crystal & space group & case & measured & functional & remark & result \\
\hline
BN (boron nitride) & F$\bar{4}$3m, #216 & - & volume = 5.91 Å³/atom (diffraction) & LDA & - & volume per atom 5.8 A^3/atom \\
ordered HgSe$_{0.75}$S$_{0.25}$ & P$\bar{4}$3m, #215 & at the lattice parameters of Cd$_{4}$Se$_{3}$S & - & r2SCAN & - & ⟨d$_{NN}$⟩ 2.597 Å; mean distance d$_{avg}$ of the 4 nearest atoms from the Hg site 2.631 Å \\
Zn$_{2}$PdTi & P4/mmm, #123 & - & - & PBE & doubtful: it includes the strain energy of another functional's geometry & enthalpy of formation -0.31 eV/atom \\
H$_{2}$HfWO$_{6}$ & R$\bar{3}$, #148 & - & - & PET-OMAD-S (machine-learned potential) & without LO-TO splitting & highest optical phonon frequency at Γ 1311 1/cm \\
Ni$_{3}$Co$_{3}$Cu$_{2}$ & P$\bar{4}$m2, #115 & - & - & PBEsol & - & net spin moment 0.82 μB/atom \\
ordered Cd$_{0.2}$Zn$_{0.8}$Se & I$\bar{4}$m2, #119 & under biaxial strain of -2.4% in the (001) plane & Cd0.2Zn0.8Se (alloy, zincblende, F-43m): band gap = 2.37 eV (film, 300 K, spectroscopic ellipsometry) & LDA & - & calculated direct band gap 0.931 eV \\
Al4Sb3P & P-43m & +3% uniaxial strain along [111], other dimensions held & - & PBEsol & - & average electron effective mass 0.20 m0 \\
Al$_{2}$NiLi & Fm$\bar{3}$m, #225 & - & - & PBEsol & - & N(E) within ~0.2 eV of E$_{F}$ 0.247 states/eV per atom; mean magnitude of the group velocity on the Fermi surface 9.309 10⁵ m/s \\
hcp Ni & P63/mmc & no spin & - & PBEsol & - & total energy relative to the FM-initialised calculation 49.40 meV per Ni atom \\
Zn$_{2}$ScAu & Fm$\bar{3}$m, #225 & - & - & PBE & - & N(E) within ~0.2 eV of E$_{F}$ 0.328 states/eV per atom; mean magnitude of the group velocity on the Fermi surface 6.461 10⁵ m/s \\
B2 AgMg & Pm$\bar{3}$m, #221 & - & volume = 17.64 Å³/atom (diffraction) & BLYP & - & volume per atom 19.0 A^3/atom \\
hexagonal GeSb4Te7 & P-3m1 & -2% biaxial strain in the (0001) plane & - & rVV10 & - & lattice strain Δd/d$_{0}$ of the (0001) planes 2.201 % \\
SnGeSiO$_{6}$ & P2, #3 & - & - & rigid-ion Morse (force field) & without LO-TO splitting & highest optical phonon frequency at Γ 1050 1/cm \\
Sc$_{2}$SeTe$_{2}$ & - & 2D sheet & - & PBEsol & - & ⟨d$_{NN}$⟩ 2.810 Å; thickness t measured between outermost atomic centres 6.632 Å; lattice parameter along the a axis 3.941 Å; mean distance d$_{avg}$ of the 6 nearest atoms from the Sc site 2.815 Å \\
double perovskite OsCaBa$_{2}$O$_{6}$ & - & - & - & r2SCAN & - & N(E) within ~0.2 eV of E$_{F}$ 0.452 states/eV per atom; spin polarisation of the electronic states near the Fermi level 99.98 %; largest atomic spin magnetic moment 1.413 μ_B \\
Sn$_{3}$N$_{4}$ (tin nitride) & P31c, #159 & - & - & PBEsol & doubtful & m$_{h}$* (harmonic average over directions) 1.488 m0 \\